First-principles data

Crystal	Space group	Case	Theory	Remark	Result	experimental value
CsGeSbI₆	P3̄1c	-	DFT-PBEsol	-	E_form -0.80 eV per atom	-
cubic TiBaO₃	-	-	DFT-PBEsol	-	mean atomic volume 12.5 A^3/atom	volume 12.89 Å³/atom (diffraction)
Co₂CuFeLa₄Ge₈	Cm	(001) in-plane biaxial strain of -1.5%	DFT (r2SCAN)	-	mean atomic volume 19.1 A^3/atom	-
VSrAsO₆	P312	-	MGGAC	doubtful	reciprocal of the direction-averaged inverse hole effective mass 7.083 m₀	-
AuCsBr₂I	I4/mmm	-	GAM	-	mean atomic volume 42.2 A^3/atom	-
Co₆Zr₂B	Fm3̄m	-	SevenNet-0 (machine-learned potential)	-	E_form -0.32 eV per atom	-
rhombohedral As₂Te₃	-	(0001) in-plane biaxial strain of +2.25%	HSE06+D3	-	theoretical direct band gap 0.257 eV; elastic strain energy 7.844 meV/atom; mean in-plane stress (negative in compression) 2.001 GPa	unstrained As2Te3 (C2/m): band gap 1.0 eV (298 K)
MgO	Pm-3m	-	hybrid DFT (HSE06)	-	theoretical energy band gap 4.24 eV	MgO (rock salt, Fm-3m): band gap 7.7 eV
MgCoMn₂	F4̄3m	-	PBEsol+DMFT	not the ground state	long-time d-shell moment in the paramagnet (maximum over sites) 3.511 μB; maximum instantaneous local moment of a d shell 3.668 μB	-
In₂AgAu₉	P4/mmm	-	vdW-DF2	-	DOS within ~0.4 eV of E_F 0.327 states/eV per atom	-
C₁₂H₃₆Cl₁₂O₆S₆Tc₃	P1̄	under an applied pressure of 3 GPa	r2SCAN+rVV10	-	net magnetic moment μ 0.12 μ_B/atom	-
Ta₂NiBr₁₂	P1̄	-	DFT (r2SCAN)	doubtful: it includes the strain energy of another functional's geometry	E_form -1.09 eV per atom	-